Computed values

At the DFT (r2SCAN) level, C1 Hf1 N3 Nb3 [Pm-3m] shows a volume of 11.1 Å^3/atom.
According to DFT (PBEsol), Lu3 N2 [P-3m1] (fixed Sc<sub>3</sub>N<sub>2</sub> cell) has an average DOS within approximately ±0.2 eV of the Fermi level of 0.236 states/eV per atom, an isotropically averaged Drude plasma energy of 3.942 eV, an in-plane Drude plasma frequency of 4.584 eV, a Drude plasma energy ħω_p along the c axis of 2.141 eV, a (ρλ)_avg over directions of 19.04 10⁻¹⁶ Ω m² and an in-plane ρ<sub>0</sub> × λ (⊥ c) of 14.04 10⁻¹⁶ Ω m².
According to WC, Ga1 In1 S1 Se1 [P3m1] has a calculated band gap of 0.51 eV.
According to DFT (r2SCAN), Ga1 P1 [Pa-3] (fixed GaAs cell) has a calculated band gap of 0.29 eV. Measurements on unstrained Ga1 P1 (F-43m) find a band gap of 2.26 eV (300 K).